Simulation summary

At the CHGNet 0.3.0 (machine-learned potential) level, CrTaO4 (chromium tantalum oxide) (I4_1md) (+1.6% (110) biaxial strain) shows an atomic volume of 11.4 Å³ per atom.
In experiments on RbCl (Fm-3m), the highest zone-centre phonon is 118 cm⁻¹ (film, far-infrared transmission). At the LDA level, NaCl-type RbCl (remark: without LO-TO splitting) shows a highest Γ-point phonon frequency of 138 cm-1.
When Sr (Fm-3m) is measured, the bulk modulus is 11.6 GPa (300 K). At the GGA-PBEsol level, Sr (Im-3m) shows a bulk modulus B of 13 GPa.
At the SevenNet-0 (machine-learned potential) level, PtPdSi2 (Pmc21) (-2% biaxial strain in the (001) plane) shows an atomic volume of 15.1 Å³ per atom.